## hexagonal CuH [P6_3mc]
revPBE+D3 results
formation energy: 0.17 eV per atom
experiment: formation enthalpy 5.1 kcal/mol, or 0.111 eV/atom (298 K)

## o-LiBH4
DFT-PBE results
lattice constant a: 7.289 Å
lattice constant b: 4.390 Å
lattice constant c: 6.626 Å

## B2 IrAl [Pm-3m]
r2SCAN+D3 results
volume: 13.2 Å³ per atom

## TbInO3 [P63cm]
HSEsol results
formation energy: -2.75 eV per atom

## TaCl3 [C2/m]
B3LYP results
remark: it relaxed far from the starting structure
calculated least direct gap: 1.84 eV

## R-phase BiFeO3
r2SCAN+D4 results
spin moment of Fe: 3.74 μB
experiment: ordered moment 3.75 μB (R3c, for Fe)

## NdB4 [P4/mbm]
HSEsol results
formation energy: -0.63 eV per atom
experiment: formation enthalpy -0.552 eV per atom (give or take 0.016, at 298 K)

## D88 Ti5Si3
MACE-MPA-0 (a learned potential that was trained on PBE), at its own relaxed structure and not DFT's results
formation energy: -0.78 eV per atom
experiment: formation enthalpy -592 kJ/mol, or -0.767 eV/atom (high-temperature direct synthesis calorimetry)

## quartz-type GaAsO4
B3LYP results
volume: 14.8 Å³ per atom
experiment: volume 13.61 Å³/atom (173 K, diffraction)

## cubic HoPt3 [Pm-3m]
DFT-PBEsol results
formation energy: -1.05 eV per atom

## smithsonite (ZnCO3) [R-3c]
optB86b-vdW, Reuss's bound, as under hydrostatic pressure results
bulk modulus: 122 GPa
experiment: bulk modulus 124 GPa

## K3Nb2AsSe11 [Cc]
DFT-PBE results
formation energy: -0.74 eV per atom